We ran r2SCAN+U on BaFe2Si2O8 (P31m) and found that its atomic volume is 15.5 A^3/atom. When monoclinic CrF2 is calculated with GGA-PBE, the atomic volume is 13.9 A^3/atom. As measured, it has a volume of 12.96 Å³/atom (diffraction).